DFT results

ScHf4N4 [I4/m] by PET-OMat-S (machine-learned potential) → mean atomic volume 13.0 Å³/atom
Na3Bi3ZrS8 [R-3m] by MACE-MPA-0 (machine-learned potential) → mean atomic volume 25.4 Å³/atom
wolframite-type MgMoO4 [P2/c] by DFT-HSE06 → mean atomic volume 10.8 Å³/atom; vs measured: MgMoO4 (C2/m): volume = 13.23 Å³/atom (293 K, diffraction)
Mg3Y3AuCu2 [P-62m] by DFT-r2SCAN → mean atomic volume 21.8 Å³/atom
NiNbO4 [I41md] by MACE-MPA-0 (machine-learned potential) → mean atomic volume 11.2 Å³/atom
HfTiNbN3 [P3m1] by DFT-PBEsol → mean atomic volume 10.4 Å³/atom
MgTiRhPt [P-42m] by PET-OMAD-S (machine-learned potential) → mean atomic volume 14.9 Å³/atom
WAlO4 [Cmmm] by DFT-r2SCAN → mean atomic volume 9.9 Å³/atom; vs measured: WAlO4 (C2/m): volume = 9.78 Å³/atom (diffraction)
SrPb2Te3 [C2/m] by PET-OMat-S (machine-learned potential) → mean atomic volume 36.4 Å³/atom
Hf2Zn3 [Cmcm] by DFT-r2SCAN → mean atomic volume 17.2 Å³/atom
Li2AgAsSe3S [Cm] by PET-MAD-S 1.6 (machine-learned potential) → mean atomic volume 23.3 Å³/atom
ordered Ba0.5Ca1.5ZnNSb [Pm] by WC → mean atomic volume 23.1 Å³/atom
KNaCdSnS4 [C2] by DFT-PBEsol (remark: doubtful: it relaxed to a cell whose proportions differ from the given one's by over 8%) → mean atomic volume 26.2 Å³/atom
EuSeS [Cm] by PET-OMat-S (machine-learned potential) → mean atomic volume 26.5 Å³/atom
Ti2CrMnO8 [Cm] by DFT-HSE06 → mean atomic volume 11.2 Å³/atom
CrB-type NdPt by DFT-r2SCAN → mean atomic volume 23.9 Å³/atom; vs measured: volume = 23.51 Å³/atom (diffraction)